First-principles data

formula & space group & system & measured & theory & remark & result \\
\hline
HfO2 & P42/nmc & +1% biaxial strain in the (001) plane & - & DFT-PBE & - & lowest zone-center optical phonon frequency (negative if imaginary) -44.39 cm⁻¹ \\
ZnCr2O4 & Fd-3m & spins alternating (001) planes & - & PBEsol+U & doubtful: it includes the strain energy of another functional's geometry & ΔE vs. ferromagnetic start -12.72 meV per Cr atom \\
AuCuFe₂P₂ & P4̄m2 & lattice parameters set to AuCuFe₂As₂ values & - & DFT-PBE & - & average nearest-neighbour interatomic distance 2.371 Å; mean P-site bond distance (CN = 5) 2.513 Å \\
O₄SiSn & Cmmm & (001) biaxial strain, ε = -1% & - & DFT (LDA) & - & cell volume per atom 9.5 Å³ per atom \\
O₃PbTi & Pm3̄m & lattice parameters set to PbZrO₃ values & - & DFT-PBE & doubtful & direction-averaged hole mass m_h (harmonic mean) 1.791 m0 \\
B₃InN₄ & C2/m & - & - & rev-vdW-DF2 & - & cell volume per atom 10.5 Å³ per atom \\
O₆Si₂Sn & C222 & - & - & PET-OMat-S (machine-learned potential) & - & cell volume per atom 16.5 Å³ per atom \\
anatase O₂Ti & I4₁/amd & uniaxial strain ∥ [001]: -0.75% & unstrained O2Ti (I41/amd): volume = 11.36 Å³/atom (diffraction) & PET-OMat-S (machine-learned potential) & - & cell volume per atom 11.7 Å³ per atom \\
Se & P3₁21 & - & volume = 27.26 Å³/atom (diffraction) & PBE+D3(BJ) & - & cell volume per atom 24.2 Å³ per atom \\
NbO₈TiV₂ & Cmmm & (100) biaxial strain, ε = +2.4% & - & DFT-r2SCAN & - & magnetic moment 0.25 Bohr magnetons per atom \\
AlCl₂NbSb₂ & P2/m & - & - & PBE+D3(BJ) & - & average DOS within approximately ±0.2 eV of the Fermi level 0.612 states/eV per atom \\
GeSi & P6̄m2 & uniaxial strain ∥ [112̄0]: +2% & Si0.5Ge0.5 (diamond-type random alloy, Fd-3m): highest zone-centre phonon = 490 cm⁻¹ (film, 300 K, Raman scattering) & PET-OMat-S (machine-learned potential) & without LO-TO splitting & maximum zone-center phonon frequency (no LO-TO splitting) 447 cm⁻¹ \\
CdGaInSe₄ & I4̄ & - & - & DFT-PBEsol & - & direction-averaged hole mass m_h (harmonic mean) 0.240 m0 \\
LaScO3 & P3m1 & - & LaScO3 (Pnma): volume = 13.31 Å³/atom (diffraction) & AM05 & - & cell volume per atom 13.7 Å³ per atom \\
MnO₃Te & Pnma & - & - & PBE+U & - & ΔH_f -1.74 eV atom⁻¹ \\
β-brass (CuZn) & Pm-3m & - & - & rSCAN & - & average DOS within approximately ±0.2 eV of the Fermi level 0.236 states/eV per atom; average band velocity magnitude at E_F 14.08 10⁵ m/s \\
Si₂Ta & P6/mmm & - & - & DFT-PBEsol & - & Fermi-level density of states 0.404 states/eV per atom; average band velocity magnitude at E_F 8.894 10⁵ m/s; relative total energy (Fddd phase taken as zero) 460.1 meV atom⁻¹ \\
Bi₂MnSe₄ & C2/m & (001) biaxial strain, ε = -1.5% & unstrained Bi2MnSe4 (C2/m): ordered moment = 3.45 μB (single crystal, for Mn, 4.2 K, single-crystal neutron diffraction) & LDA+U & - & highest spin magnetic moment among all atomic sites 4.422 μB \\
MoNb₂W₂ & Cm & +3% biaxial strain in (001), no Poisson relaxation & - & PET-OMat-S (machine-learned potential) & - & strain-induced change in total energy 45.16 meV atom⁻¹; half-trace of the in-plane stress tensor (compression negative) 13.49 GPa \\
GeSn & P6₃mc & uniaxial strain ∥ [112̄0]: +0.8% & - & DFT-PBE & - & strain averaged over the two transverse directions -0.172 % \\
TiMo & Cmmm & -2.4% uniaxial strain along [010], other dimensions held & - & DFT-r2SCAN & - & average DOS within approximately ±0.2 eV of the Fermi level 1.163 states/eV per atom; average band velocity magnitude at E_F 4.542 10⁵ m/s \\
CLi₄OS₆ & P31m & - & - & MACE-MPA-0 (machine-learned potential) & without LO-TO splitting & maximum zone-center phonon frequency (no LO-TO splitting) 856 cm⁻¹ \\
SnGeSiO6 & P2 & - & - & DFT-PBEsol & - & unit cell dimension a 5.364 Å; unit-cell parameter b 5.992 Å; lattice parameter c 5.496 Å; calculated density 3.369 g/cc; average nearest-neighbour interatomic distance 1.692 Å; lattice parameter β (conventional cell) 118.4 deg \\
RuCoAl2 & P21 & +1.5% biaxial strain in the (100) plane & - & DFT (LDA) & - & unit cell dimension a 4.590 Å; unit-cell parameter b 4.695 Å; lattice parameter c 4.733 Å; calculated density 6.968 g/cc; average nearest-neighbour interatomic distance 2.398 Å; d_min(Ru–first shell) 2.438 Å \\
spinel In2ZnO4 & Fd-3m & - & - & DFT-PBE & - & calculated density 6.425 g/cc; average nearest-neighbour interatomic distance 2.100 Å; unit cell dimension a 9.054 Å; mean In-site bond distance (CN = 6) 2.209 Å \\
cubic perovskite Br₃PbRb & - & - & - & GW (G0W0@PBE) & - & calculated band gap 2.56 eV \\
Al₂O₄Zn spinel & - & - & bulk modulus = 208.5 GPa (gahnite, adiabatic, Brillouin scattering) & DFT-r2SCAN & - & bulk modulus B_0 213 GPa \\
CGe₃Pb₂Si₂ & Cmm2 & - & - & DFT (LDA) & - & ΔH_f 0.45 eV atom⁻¹ \\
Ge₃N₈Si₃ & P6̄ & (0001) biaxial strain, ε = -3% & - & PBE+D3 & - & m_e* 0.45 m0 \\
CSi₇ & R3 & (0001) biaxial strain, ε = +1.6% & - & DFT-PBEsol & - & average DOS within approximately ±0.2 eV of the Fermi level 0.139 states/eV per atom; strain-induced change in total energy 5.144 meV atom⁻¹; half-trace of the in-plane stress tensor (compression negative) 3.296 GPa \\
Al₆As₃P₂Sb & Cm & ε = +1.6% along [001], all other strain components zero & - & PET-MAD-S 1.6 (machine-learned potential) & - & strain-induced change in total energy 2.704 meV atom⁻¹; σ_uniaxial (tensile > 0) 2.302 GPa \\
Lu2SiO5 & P21/c & -2.25% biaxial strain in the (001) plane & - & DFT-PBE & - & distance from silicon to the furthest atom in its first coordination sphere 1.676 Å; out-of-plane strain normal to (001) 3.079 % \\